Computed values

La2Y4Sn3O2 in I4/mmm, neutral Y-on-Sn antisite (9-fold site), 33-atom cell, from the pure elements by r²SCAN → formation energy E_f 3.91 eV
AlPd₆ in No. 148 by PBEsol → mean atomic volume 14.4 Å³ per atom
bixbyite In₂O₃ in No. 206, Rh-for-In substitution (site 1 of 2), 1/16 substitution by SevenNet-l3i5 (machine-learned potential) → substitution energy E_sub 2.55 eV
(100)-oriented β-FeBiO₃ surface, 8.3 Å thin film by r2SCAN+rVV10 (remark: not the ground state) → surface energy 0.97 J m⁻²
stibnite Sb₂S₃ by r2SCAN+rVV10 (remark: doubtful: it includes the strain energy of another functional's geometry) → enthalpy of formation -0.37 eV per atom; vs lab value: formation enthalpy = -36 kcal/mol (298 K)
NiZr₅Sb₃ in No. 193, Sc-for-Zr substitution (8-fold site), 1/20 substitution by r²SCAN → substitution energy E_sub -0.06 eV
(10-11)-oriented hexagonal close-packed Ru surface, 8.2 Å thin film by HSE06 → electronic DOS in a window of about ±0.2 eV centered on the Fermi energy 0.871 states/eV per atom
TaLaBa₂O₆ in No. 148, Pd-for-Ta substitution, 1/4 substitution by r²SCAN → a-axis length 6.125 Å, lattice parameter c 14.81 Å, mean dopant–neighbour distance over the 6 closest atoms 1.986 Å, relative change in volume per atom -0.962 %
(10-10)-oriented In₃Cu₂Au₃Pd surface in No. 189, 19.8 Å thin film by r²SCAN → work function 4.77 eV
Sc₂C in No. 164, O-for-C substitution, 1/9 substitution by r²SCAN → a-axis length 3.307 Å, lattice parameter c 5.600 Å, mean dopant–neighbour distance over the 6 closest atoms 2.284 Å, relative change in volume per atom -2.018 %
MnTaTi, slab model of the (110) surface, ~11 Å thick, outermost Mn replaced by Fe by OFR2 → work function 4.26 eV
La₂GeI₂ in No. 166, atomically thin sheet, 1L nanosheet by HSE06+D3 → VBM depth below vacuum 5.17 eV
MnCa₂Br₆ in No. 12, atomically thin sheet, 1L nanosheet by r2SCAN+rVV10 → average nearest-neighbor distance ⟨dNN⟩ 2.780 Å, thickness excluding van der Waals radii 3.213 Å, a-axis length 4.077 Å, cell length b 21.26 Å
Ag₂Pd₂Sr₇ in No. 44, neutral Ag-on-Sr antisite defect (next to 3 Ag), periodic cell with 33 atoms by r²SCAN → electronic DOS in a window of about ±0.4 eV centered on the Fermi energy 0.551 states/eV per atom
Ni₃IrSc₂ in No. 166 by LDA → electronic DOS in a window of about ±0.4 eV centered on the Fermi energy 0.844 states/eV per atom
RhNbBaO₆ in No. 149 by SevenNet-0 (machine-learned potential) → C44 23.21 GPa, Hill-averaged Poisson ratio 0.362, isotropic aggregate VP 4.614 km/s, transverse elastic wave velocity in the polycrystal 2.148 km/s, elastic Debye temperature θD 286.3 K
hcp Ni by r²SCAN → total spin magnetic moment of the cell 23.98 μB, highest spin magnetic moment among all atomic sites 0.684 μB; vs lab value: Ni (Fm-3m): ordered moment = 0.62 μB (for Ni, neutron scattering)
(010)-oriented Rb₂HOCl surface in No. 11, 6.6 Å thin film by PBEsol → theoretical smallest direct gap 2.979 eV
AlFeCo₂ in No. 225, Ge-for-Al substitution, 1/8 substitution by r2SCAN+rVV10 → substitution energy E_sub 0.39 eV
(110)-oriented AgZrMg surface in No. 129, 11.6 Å thin film by HSE12 → work function 3.96 eV
Sb₄STe₅ in No. 8 by GW (G0W0@r2SCAN) → theoretical energy gap 0.34 eV
Zn3PBrI2 in Pm, Ge substituting for P, 1 in 4 by HISS → theoretical widest DOS gap near the Fermi level EF 1.229 eV, theoretical E_gap (HOMO-LUMO) 0.874 eV, total spin magnetic moment of the cell 1 μB, highest spin magnetic moment among all atomic sites 0.211 μB
CuBa₂AsO in No. 11 by HSE06 → enthalpy of formation -1.51 eV per atom
(100)-oriented PtFe₃ surface in No. 139, 3.7 Å thin film by HSE06 (remark: doubtful: the run may have ended in a false, metastable or unconverged electronic or spin state) → work function 4.50 eV
BiAuCa in No. 36, neutral missing Au atom, periodic cell with 24 atoms by HSE06 (remark: doubtful: the average over energy may be far from the value at the Fermi level itself, and can even change the other way) → electronic DOS in a window of about ±0.4 eV centered on the Fermi energy 0.133 states/eV per atom
MoHfO₄ in No. 141 by r2SCAN+D3(BJ)-ATM → magnetization M 0.33 Bohr magnetons per atom
Al₃Ga₂In₂Sb₇ in No. 1 by AM05 → theoretical widest DOS gap near the Fermi level EF 0.369 eV, theoretical E_gap (HOMO-LUMO) 0.369 eV
(101)-oriented GaCuHf₄ surface in No. 124, 4.0 Å thin film by PBEsol → electronic DOS in a window of about ±0.2 eV centered on the Fermi energy 1.133 states/eV per atom
NbTaP₂ in No. 5, Ti-for-Ta substitution (site 2 of 2), doped with 16.7% titanium by HSE06 → theoretical E_gap (HOMO-LUMO) 0.000 eV
C11b AlCr₂, Zr-for-Cr substitution, 1/18 substitution by r²SCAN → substitution energy E_sub 1.36 eV
(11-20)-oriented ZnHg₂Te₃ surface in No. 156, 4.5 Å thin film by LDA → theoretical energy gap 1.49 eV
V₃Zr₃HfN₇ in No. 160 by PET-OMAD-S (machine-learned potential) → C44 180.4 GPa, Hill-averaged Poisson ratio 0.278